Within HSE, MgCu2SnSe4 (space group I-4) is found to have a theoretical band gap of 1.1 eV.
Within HSE, Hf$_{2}$Ni$_{2}$AlSb (hafnium nickel aluminum antimonide) (space group No. 122) is found to have a theoretical band gap of 0.7 eV.
Within HSE, Sn$_{2}$AsSe (space group No. 166) (lattice fixed to that of Sn$_{2}$AsTe) is found to have a theoretical band gap of 0.0 eV.
Sr2Ca2Mg2AsP3 (space group Cm) (+2.25% shear strain between [001] and [010]) was studied in r²SCAN, where its theoretical band gap equals 1.4 eV.
HfVPd2Si4 (space group #123) was studied in GGA-PBEsol, where its theoretical band gap equals 0.0 eV.
SnCdLi$_{2}$Se$_{2}$Te$_{2}$ (space group No. 5) (lattice fixed to that of Li$_{2}$CdGeSe$_{2}$Te$_{2}$) was studied in r²SCAN, where its theoretical band gap equals 1.5 eV.
CuBiW$_{2}$O$_{8}$ (copper bismuth tungsten oxide) (space group No. 1) was studied in vdW-DF-C09, where its theoretical band gap equals 1.0 eV. Measurements on CuBiW2O8 (P1) find a band gap of 1.97 eV (powder, band-edge photoluminescence).
Within rev-vdW-DF2, Sb$_{2}$S$_{2}$Se (space group No. 166) (at a pressure of 2 GPa) (remark: doubtful: the gap is so narrow that the bands may be crossed or inverted) is found to have a theoretical band gap of 0.1 eV. Measurements on Sb2S2Se (alloy, Pnma) find a band gap of 1.42 eV (film, optical transmission).
Within DD-RSH-CAM, ZnSe (zinc selenide) (uniaxial strain ∥ [110]: +0.75%) is found to have a theoretical band gap of 2.9 eV. In the lab, unstrained ZnSe (sphalerite, F-43m) shows a band gap of 2.58 eV (at Γ).
VNa$_{3}$S$_{3}$Se (space group No. 160) was studied in DSH, where its theoretical band gap equals 5.6 eV.
the Nb-Mo compound NbMo$_{5}$ (space group No. 65) was studied in HSE03, where its theoretical band gap equals 0.0 eV.
Within r²SCAN, InCuGe$_{2}$O$_{6}$ (space group No. 146) is found to have a theoretical band gap of 0.0 eV.
Within HSE, LiHfIrSi (lithium hafnium iridium silicide) (space group No. 216) is found to have a theoretical band gap of 2.5 eV.
Sn7S2Se2Te3 (space group R-3m) (on the lattice of Pb7S2Se2Te3) was studied in HSE12, where its theoretical band gap equals 0.3 eV.
BeCd3Se4 (space group R3m) was studied in r²SCAN, where its theoretical band gap equals 1.3 eV.
Within HISS, In$_{2}$Al$_{3}$As$_{5}$ (indium aluminum arsenide) (space group No. 44) is found to have a theoretical band gap of 2.1 eV.